* NiSnF6 in R-3: r2SCAN-L volume 12.7 Å³ per atom [lab value: volume 13.18 Å³/atom (diffraction)]
* CdHg3Se2Te2 in Cmm2: Stillinger-Weber (force field) (remark: without LO-TO splitting) top optical phonon 223 cm⁻¹
* CuSbS in Pnma: PET-OMAD-S (machine-learned potential) energy of formation -0.16 eV per atom
* WC-type HfS in P-6m2: MS2 volume 16.9 Å³ per atom
* monoclinic tungstia in P21/c, under uniaxial strain of -3% in the [100] direction: GGA-PBEsol (remark: without LO-TO splitting) top optical phonon 1060 cm⁻¹
* YInGaAlSb4 in Pm: HSE calculated band gap 0.86 eV
* CdPbSSe in P3m1: GGA-PBEsol energy of formation -0.45 eV per atom
* Rb2ZnO2 in I4/mmm: GGA-PBEsol (remark: without LO-TO splitting) top optical phonon 755 cm⁻¹
* V3Cu in Cmmm, pressure: 20 GPa: HSE calculated band gap 0.00 eV
* AuPd3 in I4/mmm: GGA-PBEsol resistivity times mean free path, ρλ (in the basal plane) 7.279 10⁻¹⁶ Ω m², resistivity times mean free path, ρλ (along c) 7.691 10⁻¹⁶ Ω m²
* Cu3AsSe2S2 in Cmm2: HSE12 calculated band gap 0.00 eV
* In5P2As2Sb in Imm2: PET-OMAD-S (machine-learned potential) energy of formation -0.16 eV per atom
* MgCN2 (magnesium carbodiimide) in P63/mmc: PET-MAD-S 1.6 (machine-learned potential) mean lattice thermal conductivity at 300 K 22.95 W/(m K), lattice thermal conductivity across the c axis at 300 K 21.48 W/(m K), lattice thermal conductivity along the c axis at 300 K 25.88 W/(m K), mean lattice thermal conductivity at 300 K with a single isotope of each element 23.71 W/(m K)
* GaAl5SbAs5 in P3m1, -1.5% (0001) biaxial strain: TPSSh calculated smallest direct gap 0.960 eV, energy relative to the unstrained cell 5.566 meV/atom, mean in-plane stress, positive in tension -2.452 GPa
* C3Si7 in Imm2: r²SCAN energy of formation 0.46 eV per atom
* Zr3Ti6CN2 in C2/m, +1.6% (001) biaxial strain: PET-MAD-S 1.6 (machine-learned potential) energy relative to the unstrained cell 6.408 meV/atom, mean in-plane stress, positive in tension 4.165 GPa
* Ni5Pt3Al2 in Pm: GGA-PBEsol energy of formation -0.43 eV per atom
* AgTe2S in Cm: rVV10 volume 27.3 Å³ per atom
* CuNb3O8 in C2/c: r²SCAN lowest optical phonon at the zone centre (negative if imaginary) 69.37 cm⁻¹
* V4Rh in I4/m: r²SCAN volume 13.2 Å³ per atom
* SnFe3Ge2 in P6/mmm, ε = -1.5% along [11-20], all other strain components zero: PBEsol+DMFT largest lasting moment of a d shell in the paramagnet 1.234 μB, largest instantaneous moment of a d shell 2.025 μB, mass enhancement of the quasiparticles 2.890
* SrCaAgBi in F-43m: DFT-LDA (remark: without LO-TO splitting) top optical phonon 151 cm⁻¹
* CaGaH5 in F-43m: PBEsol+D3 energy of formation -0.29 eV per atom
* W2Mo2Ge3Si5 in P4mm: SevenNet-l3i5 (machine-learned potential) energy of formation -0.28 eV per atom